Simulation summary

We ran r2SCAN+rVV10 on Ac1 Ca2 Na1 S4 (P2/m) and found that its calculated VBM–CBM gap is 2.1 eV.
We ran HSE on B1 Mn3 O5 (P2/m) and found that its calculated VBM–CBM gap is 1.0 eV.
When Cs1 Cu1 Mg1 S2 (Cmme) is calculated with HSE, the calculated VBM–CBM gap is 3.3 eV.
We ran HSE on La5 N4 Y1 (C2/m) and found that its calculated VBM–CBM gap is 0.0 eV.
When ordered Cd0.2Zn0.8Se (R3m) is calculated with HSE, the calculated VBM–CBM gap is 1.9 eV. Experimentally, Cd0.2Zn0.8Se (alloy, zincblende, F-43m) has a band gap of 2.37 eV (film, 300 K, spectroscopic ellipsometry).
When β-Sn2P2O7 (P-1) is calculated with HSE, the calculated VBM–CBM gap is 4.1 eV.
We ran r²SCAN on Cu2 F8 Rb1 Sn1 (P-1) and found that its calculated VBM–CBM gap is 0.0 eV.
We ran HSE on F29 O20 Pb12 Ta9 (I4/m) and found that its calculated VBM–CBM gap is 4.1 eV.
We ran HSE on O25 P6 Sn5 (R-3) and found that its calculated VBM–CBM gap is 4.7 eV.
When C4H9CuNO3 (P21/c) is calculated with r2SCAN+rVV10, the calculated VBM–CBM gap is 1.8 eV.
We ran HSE on Ag2 Ca1 S4 Sn1 (I-42m) and found that its calculated VBM–CBM gap is 2.1 eV.
When Ba2SrBiO5 (Cmc21) is calculated with HSE, the calculated VBM–CBM gap is 0.0 eV.
We ran r²SCAN on Rh6 Ti1 W1 (P-6m2) and found that its calculated VBM–CBM gap is 0.0 eV.
When Ba7 Br2 O15 Ru4 (R-3m) is calculated with HSE, the calculated VBM–CBM gap is 0.4 eV.
When Ga3 Hf2 Mn1 (P6_3/mmc) is calculated with r²SCAN, the calculated VBM–CBM gap is 0.0 eV.
We ran HSE on F7 Rb3 W1 (P4/mbm) and found that its calculated VBM–CBM gap is 2.2 eV.